DFT results

[SevenNet-0 (machine-learned potential)] Au2In2Sb (P-3m1), -1% biaxial strain in the (0001) plane: mean atomic volume = 25 Å³/atom
[CAM-B3LYP] La₃CuSnSe₇ (P6₃): calculated direct band gap = 5.174 eV
[GW (G0W0 from HSE06)] RbAuS₂O₈ (P1̄): calculated direct band gap = 5.691 eV
[DFT (PBEsol)] Ti₂GaN (R3̄m): enthalpy of formation = -1.3 eV/atom
[RPA@r2SCAN] Cu5Si (P-62m): enthalpy of formation = 0.0 eV/atom
[SCAN+rVV10] Xe (Fm3̄m): mean atomic volume = 58 Å³/atom
[r2SCAN meta-GGA] Mo₄N₃ (I4/mmm), in the unit cell of Ti₄N₃: mean nearest-neighbor separation = 2.111 Å, average distance from the Mo site to its first coordination shell = 2.135 Å
[BEEF-vdW] FeRhNi₄ (Amm2): total magnetic moment per atom = 1.0 Bohr magnetons per atom
[HSE06 hybrid DFT] Hf₆Bi₂P (P6̄2m): average DOS within approximately ±0.2 eV of the Fermi level = 0.461 states/eV per atom
[PET-MAD-S 1.6 (machine-learned potential)] Zn₃Ga₂Se₆ (R3): K0 = 44 GPa
[LAK] Mn₄Si₇ (P4̄c2), uniaxially strained by -0.8% along [001] (remark: doubtful): directionally averaged hole effective mass (harmonic mean) = 2.426 m_0
[HSE03] CoAgCu₂ (Pmm2): total magnetic moment per atom = 0.5 Bohr magnetons per atom
[DFT (PBEsol)] RuTiTaO₆ (P4₂nm), under biaxial strain of -1.5% in the (001) plane, other dimensions fixed: total magnetic moment per atom = 0.1 Bohr magnetons per atom
[PBEsol0] 4H-Ge (P6₃/mmc): calculated E_gap = 1.1 eV
[HSE06 hybrid DFT] La₂Sc₄P₂S (Cm): average DOS within approximately ±0.2 eV of the Fermi level = 0.629 states/eV per atom
[MACE-MPA-0 (machine-learned potential)] La₂NiO₄ (I4/mmm), +2% biaxial strain parallel to (001): mean atomic volume = 14 Å³/atom [measured: unstrained La2NiO4 (I4/mmm): volume 13.52 Å³/atom (diffraction)]
[DFT (PBEsol)] FeHf₂Si₂ (Immm): lowest zone-centre optic mode frequency (negative when imaginary) = 135.4 cm-1
[PBEsol+SOC] Fe₃CoPt₂ (P2/m), -2.4% biaxial strain parallel to (010): average DOS within approximately ±0.2 eV of the Fermi level = 0.595 states/eV per atom, maximum spin magnetic moment on a single atom = 2.759 μ_B, largest single-atom μ_orb (magnitude) = 0.059 μ_B
[optB88-vdW] RuNiCu (Imm2), +0.8% uniaxial strain along [010]: calculated E_gap = 0.0 eV
[PET-OMat-S (machine-learned potential)] Ir₂Co₈NiRu (C2): lowest zone-centre optic mode frequency (negative when imaginary) = 107.6 cm-1
[DFT (PBEsol)] Rh₄CuAl₅ (P4/mmm): average DOS within approximately ±0.2 eV of the Fermi level = 0.241 states/eV per atom
[vdW-DF3-opt1] CaLaGaGe (Amm2): average DOS within approximately ±0.2 eV of the Fermi level = 0.494 states/eV per atom, ⟨vF⟩ = 3.096 10⁵ m/s
[EAM (force field)] PtCu₃Al₆ (P3m1): mean atomic volume = 16 Å³/atom
[PBEsol+DMFT] MoAs2 (Cmc21), -2% biaxial strain in the (001) plane: largest persistent d-electron local moment in the paramagnet = 0.078 μ_B, largest equal-time local magnetic moment of any d shell = 1.724 μ_B, quasiparticle mass enhancement = 1.107